1. BInNP [P3m1, trigonal]: r2SCAN+D3(BJ) (remark: doubtful: the gap is so narrow that the bands may be crossed or inverted) computed band gap 0.08 eV
2. c-AsB, at 16 GPa: revPBE computed band gap 1.09 eV; vs experiment: AsB (zincblende, F-43m) at ambient pressure: band gap = 1.82 eV
3. perovskite KMgF3 [Pm-3m]: GW (G0W0@PBE) computed band gap 11.44 eV
4. NaI [Fm-3m]: r²SCAN computed band gap 4.53 eV; vs experiment: band gap = 5.9 eV (at an uncertain temperature)